Computed values

crystal; space group; case; functional; remark; result; observed
KSbSe2; No. 2; -; PBE+D3; -; "lattice constant a 6.387 Å; lattice constant b 6.377 Å; lattice constant c 12.420 Å; cell angle α 99.55 degrees; cell angle β 99.35 degrees; cell angle γ 102.86 degrees"; -
Li2EuGeS4; I-42m; -; DFT (r2SCAN); -; energy of formation -1.4 eV per atom; -
chalcopyrite CuAlS2; -; -; DFT (r2SCAN); -; volume 18 Å³ per atom; volume = 18.38 Å³/atom (diffraction)
KAg2SbS3; P-1; -; LAK; -; energy of formation -0.6 eV per atom; -
Ce3Pd3Bi4; No. 220; -; r2SCAN+rVV10; -; energy of formation -0.9 eV per atom; -
orthorhombic Ag2CrO4; -; geometry optimized with r2SCAN; HISS; -; calculated band gap 2.9 eV; band gap = 1.75 eV (powder)
tetragonal LaOCl; No. 129; -; revTPSS; -; "lattice constant a 4.113 Å; lattice constant c 6.898 Å"; a = 4.119, c = 6.883 Å (298 K)
Ca3Al2Si3O12; No. 230; -; r2SCAN0; -; calculated least direct gap 8.34 eV; -
Tb3Fe5O12; No. 230; -; hybrid DFT (HSE06); -; bulk modulus 167 GPa; -
Rh2VSn; I4/mmm; -; vdW-DF2; -; volume 17 Å³ per atom; volume = 15.04 Å³/atom (diffraction)
Li2GeO3; No. 36; -; SCAN; -; volume 11 Å³ per atom; volume = 10.66 Å³/atom (diffraction)
chalcopyrite AgGaS2; I-42d; -; r2SCAN0; the highest of several in any direction; LO phonon at Γ 408 cm⁻¹; -
rutile GeO2; -; -; SCAN; -; "isotropic shear modulus 147 GPa; isotropic Young's modulus 367 GPa; isotropic Poisson's ratio 0.249; elastic constant C11 319 GPa; elastic constant C12 178 GPa; elastic constant C13 173 GPa"; shear modulus = 150.8 GPa (rutile structure, 298 K, isotropic average), Young's modulus = 378 GPa (tetragonal), Poisson's ratio = 0.26 (tetragonal), C11 = 337.2 GPa (rutile structure, 298 K), C12 = 188.2 GPa (single crystal, ultrasonics), C13 = 187.4 GPa (rutile structure, 298 K)
niningerite (MgS); -; -; r2SCAN0; -; TO phonon at Γ 239 cm⁻¹; zone-centre TO phonon = 237 cm⁻¹ (NaCl type)
CuF; No. 216; -; MS2; -; calculated band gap 0.0 eV; -
Fe2Mo3O8; No. 186; -; DFT (r2SCAN); -; net moment 0.0 μB per atom; -
Li2ZnGe; F-43m; -; DFT (r2SCAN); -; cohesive energy 2.49 eV per atom; -
ZrS3; P21/m; -; PBE+D3; without LO-TO splitting; top optical phonon 514 cm⁻¹; highest zone-centre phonon = 530 cm⁻¹ (Raman)
L21 Pd2ZrSn; -; -; B3LYP; -; lattice constant a 6.679 Å; a = 6.561 Å (cubic MnCu2Al-type full Heusler, 300 K, powder XRD)
2H-MoSe2; -; -; r2SCANh; -; "isotropic shear modulus 26.2 GPa; isotropic Young's modulus 63.5 GPa; isotropic Poisson's ratio 0.210; elastic constant C11 181 GPa; elastic constant C12 44.7 GPa; elastic constant C13 5.1 GPa"; C11 = 191 GPa (single crystal, micro-Brillouin light scattering), C12 = 49 GPa (single crystal, micro-Brillouin light scattering)
α-MgH2; -; -; revTPSS; -; volume 10 Å³ per atom; volume = 10.27 Å³/atom (diffraction)
LiN3; C2/m; -; MS2; -; bulk modulus 33 GPa; bulk modulus = 19.1 GPa (equation of state)
K4Nb2S11; Pca21; -; hybrid DFT (HSE06); -; volume 27 Å³ per atom; volume = 25.87 Å³/atom (293 K, diffraction)
half-Heusler ErPdSb; -; -; rev-vdW-DF2; -; volume 23 Å³ per atom; -
β-FeSO4; -; -; DFT (r2SCAN); -; volume 12 Å³ per atom; volume = 11.81 Å³/atom (293 K, diffraction)
ThMn12-type TiBe12; -; -; OFR2; -; bulk modulus 127 GPa; bulk modulus = 123 GPa
C14 YOs2; P63/mmc; -; r2SCAN0; -; volume 18 Å³ per atom; -
zincite (ZnO); -; -; RPBE; -; calculated band gap 0.8 eV; band gap = 3.2 eV (wurtzite)
gahnite (ZnAl2O4); -; -; r2SCAN0; -; "isotropic shear modulus 116 GPa; isotropic Young's modulus 298 GPa; isotropic Poisson's ratio 0.281; elastic constant C11 324 GPa; elastic constant C12 178 GPa; elastic constant C13 178 GPa"; shear modulus = 95.1 GPa (gahnite, Voigt-Reuss-Hill average, Brillouin scattering), Young's modulus = 242 GPa (spinel, ceramic, fully dense), C11 = 295 GPa (spinel, single crystal, 298 K, Brillouin scattering), C12 = 163 GPa (spinel, single crystal, 298 K, Brillouin scattering)
Bi7O5F11; No. 5; geometry optimized with r2SCAN; G0W0 from r2SCAN; -; calculated band gap 6.0 eV; band gap = 4.05 eV (UV-vis diffuse reflectance)
delafossite CuFeO2; No. 166; -; r2SCAN+rVV10; -; cohesive energy 4.93 eV per atom; -
gillespite I (BaFeSi4O10); -; -; BEEF-vdW; -; energy of formation -2.7 eV per atom; -